{"formula": "ordered InP0.5As0.5", "sg": "No. 115", "case": "+2% biaxial strain in the (100) plane, other dimensions held", "xc": "LDA", "mean distance to the nearest neighbour [Å]": 2.587, "shortest distance from In to its first shell of neighbours [Å]": 2.569, "longest distance from In to its first shell of neighbours [Å]": 2.637}
{"formula": "TiSi2NbC4", "sg": "No. 156", "case": "-2.4% biaxial strain in the (0001) plane, other dimensions held", "xc": "PBE", "calculated band gap [eV]": 0.00}
{"formula": "ZrHfPb2O6", "sg": "No. 123", "xc": "LDA", "lowest optical phonon at the zone centre (negative if imaginary) [cm⁻¹]": -133.6}
{"formula": "Cu2La", "sg": "No. 191", "expt.": "volume = 20.81 Å³/atom (diffraction)", "xc": "PBEsol", "volume [Å³/atom]": 19.8}
{"formula": "rubidium hexafluorophosphate", "sg": "No. 148", "xc": "HSE06@PBE", "calculated smallest direct gap [eV]": 9.983}
{"formula": "ordered Ge0.5Sn0.5Se2", "case": "atomically thin sheet, +3.2% biaxial strain in its plane", "xc": "PBE", "electron affinity [eV]": 5.71}
{"formula": "yttrium chromite", "sg": "No. 167", "xc": "r2SCAN", "net moment [μB/atom]": 0.00}
{"formula": "gray tin (tin)", "case": "+1.6% uniaxial strain along [001], other dimensions held", "xc": "GFN1-xTB (tight binding)", "energy relative to the unstrained cell [meV/atom]": 2.083, "uniaxial stress, positive in tension [GPa]": 1.183}
{"formula": "HfZrO4", "sg": "P-4m2", "case": "-0.5% biaxial strain in the (110) plane", "xc": "GW (G0W0@PBE)", "calculated band gap [eV]": 5.81}
{"formula": "NbTaK2O6", "sg": "No. 99", "case": "+0.75% uniaxial strain along [100]", "expt.": "unstrained KTa0.5Nb0.5O3 (alloy): band gap = 3.6 eV", "xc": "optB88-vdW", "calculated band gap [eV]": 1.45}
{"formula": "ReCrCa2O6", "sg": "No. 225", "xc": "revTPSS", "remark": "doubtful: it includes the strain energy of another functional's geometry", "energy of formation [eV/atom]": -2.23}
{"formula": "TiCu2Au", "sg": "No. 216", "xc": "rVV10", "volume [Å³/atom]": 15.0}
{"formula": "cotunnite-type SrH2", "sg": "Pnma", "xc": "PBE", "calculated smallest direct gap [eV]": 3.840}
{"formula": "NbFe3Li3O8", "sg": "No. 166", "case": "+1.5% uniaxial strain along [0001]", "xc": "PBE", "calculated band gap [eV]": 0.00}
{"formula": "SbNbO4", "sg": "No. 65", "expt.": "SbNbO4 (Pna21): band gap = 3.12 eV (powder)", "xc": "PBE", "calculated band gap [eV]": 0.45}
{"formula": "silicon carbide", "sg": "No. 156", "expt.": "SiC (β, cubic, F-43m): formation enthalpy = -65.3 kJ/mol, or -0.338 eV/atom (298 K)", "xc": "PW91", "energy of formation [eV/atom]": -0.25}